Simulation summary

HSE06 predicts that FeWS2Se2 (C2/m) (on the lattice of SnWS2Se2) (remark: doubtful) has an electron spin polarization in an energy window around E$_F$ of 66.94 %.

HISS predicts that trigonal Fe$_7$SnAl$_4$ (P$\bar{3}$m1) (in the Fe$_7$GaAl$_4$ lattice) has a magnetic moment of 1.5 μB per atom.

PBEsol gives tetragonal BaF$_2$ (P4/nmm) a single-crystal elastic constant C33 of 119.2 GPa, a single-crystal elastic constant C44 of 20.20 GPa, a Poisson's ratio from the Hill-averaged bulk and shear moduli of 0.330, a polycrystalline longitudinal sound velocity of 3.950 km/s, a transverse wave speed c$_T$ in a polycrystalline solid of 1.988 km/s and a θ$_D$ from the mean sound velocity of 254.9 K. Experiment gives BaF2 (Fm-3m) a Debye temperature of 282 K (from elastic constants, ultrasonic elastic constants at low temperature). Experiment gives BaF2 (fluorite, Fm-3m) a Poisson's ratio of 0.31, a longitudinal speed of sound of 4.342 km/s (298 K, Hill average, pulse superposition) and a transverse speed of sound of 2.28 km/s (polycrystal).

SevenNet-0 (machine-learned potential) gives hexagonal RePt$_3$ (P6$_3$/mmc) a mean atomic volume of 15 Å³ per atom.

HSE06 gives Be2SnSiP4 (I-4) a calculated E$_g$ (direct) of 1.935 eV.

HISS gives Ba2GaFe3O8 (P3) (remark: not the ground state) a magnetic moment of 1.1 μB per atom.

PBEsol gives orthorhombic K$_2$FeSe$_2$ (Ibam) a mean atomic volume of 28 Å³ per atom.

rev-vdW-DF2 gives monoclinic HfNbSe$_2$Te$_2$ (C2/m) ((100)-plane biaxial strain: +0.5%) a mean atomic volume of 26 Å³ per atom.